Computed values

At the r2SCAN meta-GGA level, HoCuAl(20-21) [P-62m, no. 189] shows a surface energy per unit area of 1.5 J m-2. According to r2SCAN+rVV10, CdSe [Fm-3m, no. 225] (ISPIN = 1) has a volume of 23 Å^3/atom. Experiment gives CdSe (P63mc) a volume of 28.05 Å³/atom (diffraction). At the r2SCAN meta-GGA level, Sc2Pd3Sn [P-3m1, no. 164] shows a mass per unit volume of 8.27 g/cc, an energy relative to the most stable decomposition products of 11 meV per atom, a cohesive energy of the solid of 4.83 eV per atom and a Fermi-level density of states of 0.43 per eV per atom. According to r2SCAN meta-GGA, the (210) surface of MnP-type FeAs [Pnma] has a surface energy per unit area of 1.1 J m-2. According to r2SCAN+rVV10, Na2AgP(100) [Cmcm, no. 63] has a surface energy per unit area of 0.5 J m-2. According to r2SCAN meta-GGA, Ba2Mg3F10 [C2/m, no. 12] has an incompressibility of 77 GPa. At the r2SCAN+U level, TiNbSbO6 [P-1] shows a volume of 12 Å^3/atom. At the r2SCAN meta-GGA level, the dilute limit of Sb doping in Hf3Ge2 [P4/mbm, no. 127] shows a solution energy of Sb on the Ge site of -0.40 eV, a ΔH_sol(Sb on Ge site) at saturation of 0.34 eV, a Sb_Ge defect relaxation volume ΔV_rel of 7.9 Å3 and a binding energy between a vacancy and substitutional antimony on the germanium site of 0.45 eV. At the r2SCAN meta-GGA level, ZrGeSb [P4/nmm] shows an E_f of -0.6 eV per atom. According to HSE06+D3, YBiTe3 [R3m, no. 160] has a volume of 32 Å^3/atom. At the r2SCAN meta-GGA level, TiTaRu2 [Fm-3m, no. 225] shows a mass per unit volume of 11.87 g/cc, an energy relative to the most stable decomposition products of 29 meV per atom, a cohesive energy of the solid of 6.92 eV per atom and a Fermi-level density of states of 0.78 per eV per atom. According to r2SCAN+rVV10, Ag2ZnSnS4 [I-42m] has a lowest antisite pair formation energy of 0.38 eV. According to r2SCAN meta-GGA, TaBeZn [Imma, no. 74] has a volume of 13 Å^3/atom. According to r2SCAN+rVV10, BaS3(111) [P-42_1m, no. 113] has a surface energy per unit area of 0.5 J m-2. At the r2SCAN meta-GGA level, Ba3Sc2O6(001) [I4/mmm, no. 139] shows a semi-local DFT ionization potential (IP) of 4.02 eV and an EA (semi-local DFT) of 1.61 eV. According to r2SCAN+D4, Li2C2O2N8·4H2O [P-1, no. 2] has a magnetic moment of 0.0 μB per atom.